Calculated properties

Ba2Ni9B6 (R-3c) by r2SCAN, from the optical spectrum => Drude plasma energy ħω_p 2.43 eV
TlSbSe2 (R3m, No. 160) by r²SCAN => high-frequency dielectric constant 16.73, minimum optical vibrational frequency 41 cm^-1, maximum zone-center phonon frequency with LO-TO splitting 186 cm^-1, maximum principal refractive index n_max 4.11, mean Born effective charge Z* of antimony 5.68 e
K2HfAs6O12 (P21/c) by HSE06 => calculated energy gap 4.52 eV
KBa4Ta3S12 (P1) by r2SCAN+rVV10 => formation enthalpy -1.75 eV atom⁻¹
BiB3S6 (Cc, No. 9) by r2SCAN+rVV10 => magnetic moment 0.00 μB per atom
Pd3Sb (Fm-3m, No. 225) by r²SCAN => formation enthalpy -0.37 eV atom⁻¹
LiMg2Sn (Fm-3m, No. 225) by r²SCAN => magnetic moment 0.00 μB per atom
AlB2-type HfB2 (P6/mmm) by r2SCAN+rVV10 => formation enthalpy -1.09 eV atom⁻¹; vs measured: formation enthalpy = -80 kcal/mol (298 K)
V2Al (I4/mmm) by r2SCAN, from the Fermi surface => direction-averaged plasma frequency 3.70 eV
BiGaO3 (P4mm) by r²SCAN => V/N 12.9 A^3/atom
Sb3AsO2S4 (P1, No. 1) by r2SCAN+D4 => magnetic moment 0.00 μB per atom
SbCl3 (P6_3/m, No. 176) by r2SCAN+rVV10 => magnetic moment 0.00 μB per atom
BaSc2Te4 (Pnma, No. 62) by r2SCAN+rVV10 => V/N 32.0 A^3/atom
Hg8Sb3O4F15 (P-1, No. 2) by r²SCAN => formation enthalpy -1.68 eV atom⁻¹
CaAu2Si2 (I4/mmm) by r²SCAN => phonon-limited resistivity at 300 K along the most conductive direction (r2SCAN) 10.26 micro-ohm cm
pyrite-type OsS2 by r²SCAN => high-frequency dielectric constant 14.64, frequency of the lowest Γ-point optical mode 140 cm^-1, maximum zone-center phonon frequency with LO-TO splitting 460 cm^-1, 1/ε∞ − 1/ε_0 0.0158
SrNiGe2 (Cmcm, No. 63) by r²SCAN => planar-surface αs 46 %, LSPR quality factor −ε′/ε″ (λ = 633 nm) 0.15, reflectivity at 633 nm 47 %, daylight transmittance at a film thickness of 10 nm 42 %, reflectivity difference ΔR between polarisations at λ = 633 nm 7 points, mean imaginary relative permittivity ε″ due to interband transitions in the 800–2500 nm range 23.8
B2S2O9 (C2, No. 5) by r²SCAN => high-frequency dielectric constant 2.59
LiNiF3 (Imm2, No. 44) by r2SCAN+U => V/N 10.5 A^3/atom
Pd2Hg (I4/mmm, No. 139) by r2SCAN+rVV10 => formation enthalpy -0.19 eV atom⁻¹
KMn2AsS (I4mm, No. 107) by r²SCAN => m*_DOS,e 2.19 mₑ, smallest principal value of the conduction-band effective mass tensor 1.28 mₑ, electron effective mass in the heaviest direction 1.61 mₑ, splitting between the lowest and next conduction bands at the conduction band minimum 0.23 eV, DOS effective mass md* for holes 1.66 mₑ, smallest principal effective mass of holes 0.32 mₑ
CaNbO2F3 (Cc) by HSE06 => calculated energy gap 5.20 eV
In3SCl (R3c, No. 161) by HSE06 => calculated energy gap 1.16 eV
Na3AgS2 (Ibam, No. 72) by rev-vdW-DF2 => V/N 23.1 A^3/atom; vs measured: volume = 23.06 Å³/atom (diffraction)
Mg2NF (Pmma, No. 51) by a symmetry test for piezoelectricity => magnitude of d33 along [001] 0.0 pC/N, maximum thickness-extensional electromechanical coupling coefficient k_t² 0.0 %, highest longitudinal piezoelectric charge constant 0.0 pC/N, largest longitudinal piezoelectric stress constant 0.00 C m⁻², peak longitudinal piezo voltage constant g 0 mV m/N, dh 0.0 pC/N
Ca3Ir4Al4 (I-43m, No. 217) by r²SCAN => crystallographic density Dx 7.51 g/cm3, energy relative to the most stable decomposition products 69 meV/atom, cohesive energy of the solid 5.20 eV atom⁻¹, density of states at the Fermi level 0.37 per eV per atom
Bi2MgHfO6 (R3, No. 146), temperature: 300 by Boltzmann equation in PET-MAD, on a structure that the potential relaxed and DFT didn't => isotropic average of the lattice thermal conductivity κl at 300 K from MLP-based BTE calculations 2.41 W/(m K), maximum directional lattice thermal conductivity κ_lat at T = 300 K (BTE with MLIP force constants) 2.57 W/(m K), lowest directional lattice thermal conductivity at 300 K from the Boltzmann transport equation with a machine-learning interatomic potential 2.10 W/(m K), κL anisotropy (max/min) at 300 K from the phonon BTE with an ML potential 1.22, mean phonon thermal conductivity κph at 300 K for isotopically pure material (Boltzmann transport, machine-learned force field) 2.41 W/(m K), average fractional linewidth Γ/ω at T = 300 K from the phonon BTE with an ML potential 5.3 %
ZnBe4Se5 (R3m), temperature: 300, bands: hse06, carriers: holes, doping: 19 by derived from HSE06 and from r2SCAN's bands fitted to HSE06's (with spin-orbit coupling) => calculated Eg (with SOC) 3.24 eV
BIBO (BiB3O6) by r²SCAN => shear modulus 32 GPa, E 79 GPa
beta-B2O3 (Cmc2_1, No. 36) by r²SCAN => κL,max/κL,min (r2SCAN, 300 K) 1.2, minimum over directions of the r2SCAN lattice thermal conductivity (LTC) at 300 K 99.30 W/(m K), mean fractional phonon linewidth at T = 300 K from r²SCAN Boltzmann transport calculations 0.3 %, lattice thermal conductivity along the most conductive direction at 300 K (BTE, r2SCAN) 117.34 W/(m K), Λ50 at 300 K (phonon BTE, r2SCAN) 163.1 nm, average lattice thermal conductivity κL at 300 K without isotope scattering (Boltzmann transport equation, r2SCAN) 113.76 W/(m K)
Sr2Cu2I (P-6m2, No. 187) by r²SCAN => crystallographic density Dx 4.88 g/cm3, energy relative to the most stable decomposition products -32 meV/atom, cohesive energy of the solid 3.20 eV atom⁻¹, density of states at the Fermi level 0.44 per eV per atom
skutterudite LaOs4As12 by r²SCAN => magnetic moment 0.00 μB per atom